CHGNet 0.3.0 (machine-learned potential) gives Si3GeC2 [Cc] (+2.4% biaxial strain in the (001) plane, other dimensions held) an elastic strain energy of 18.42 meV per atom and an average in-plane stress (tensile positive) of 8.759 GPa. PET-OMAD-S (machine-learned potential) predicts that trigonal Ti₃W₃Al₂C₄ [P3m1] has a V/N of 12 Å³ per atom. GGA-PBEsol predicts that tetragonal ordered In₀.₅Al₀.₅P [P4̄m2] (-3% uniaxial strain along [001]) (remark: without LO-TO splitting) has an ω_max(Γ) of 419 cm⁻¹. optB88-vdW gives a two-dimensional (2D) nanosheet of Zr₂P₂ClBr (-1% biaxial strain in its plane) (remark: doubtful) a work function of 4.2 eV. HSE predicts that BaSrTi2O6 [Pmm2] (at 9 GPa) has a calculated direct band gap of 3.506 eV. In experiments on BaSrTi2O6 (alloy, Pm-3m), the smallest direct gap is 3.96 eV (film, optical transmittance). rSCAN gives tetragonal NaBiZr₂O₆ [P4/mmm] an electron band mass of 0.44 m₀. DFT-LDA predicts that hexagonal RbFeCl₃ [P6₃/mmc] (-1% biaxial strain in the (0001) plane) has an electronic DOS in a window of about ±0.2 eV centered on the Fermi energy of 1.158 states/eV per atom, a near-E_F spin polarization of -100 % and a largest single-site spin moment (m_max) of 3.410 μB. Experimentally, unstrained RbFeCl3 (P63/mmc) has an ordered moment of 2 μB (for Fe, 1.6 K, neutron powder diffraction). DFT-LDA predicts that a two-dimensional (2D) nanosheet of GaSe has an average in-plane Young's modulus of the sheet of 73.19 N/m. DFT-LDA gives orthorhombic TiSiTe₂ [Pmm2] a calculated band-gap energy of 0.0 eV. GFN1-xTB (tight binding) gives Ge-IV (-1.5% biaxial strain in the (110) plane) a V/N of 22 Å³ per atom. Measurements on unstrained Ge (Fd-3m) find a volume of 22.64 Å³/atom (298 K, diffraction). HSE06@PBE predicts that hexagonal ordered W₀.₂₅Mo₀.₇₅Te₂ [P6̄m2] has a calculated band-gap energy of 1.1 eV. PBE+D3(BJ) predicts that 2H-SnS₂ has a V/N of 23 Å³ per atom. GGA-PBEsol predicts that rhombohedral CaCr₄S₈ [R3̄m] (spins ferromagnetic) has a largest single-site spin moment (m_max) of 2.416 μB. PBE+D3+SOC predicts that gamma-InSe [R3m] (remark: doubtful: it includes the strain energy of another functional's geometry) has a formation energy from the elements of -0.6 eV/atom. As measured, it has a formation enthalpy of -118 kJ/mol (rhombohedral, 298 K). GGA-PBE predicts that CuPt-ordered In₀.₅Ga₀.₅As has a frequency of the lowest Γ-point optical mode (negative values denote imaginary frequencies) of 49.17 cm⁻¹. GGA-PBEsol predicts that ZnTe (+3% biaxial strain in the (001) plane) has an elastic strain energy of 8.582 meV per atom.